Computed values

## B2 IrAl
SCAN results
volume: 13.1 Å³ per atom

## orthorhombic strontium metaplumbate
PBEsol results
calculated smallest direct band-gap energy E_g,dir: 0.90 eV
experimental value: band gap 1.76 eV (optical)

## smithsonite (zinc(II) carbonate) (space group R-3c)
rev-vdW-DF2 results
calculated smallest direct band-gap energy E_g,dir: 4.60 eV

## potassium nonahydridorhenate(VII) (space group P-62m), r2SCAN-optimized structure
PBE0 results
calculated smallest direct band-gap energy E_g,dir: 7.28 eV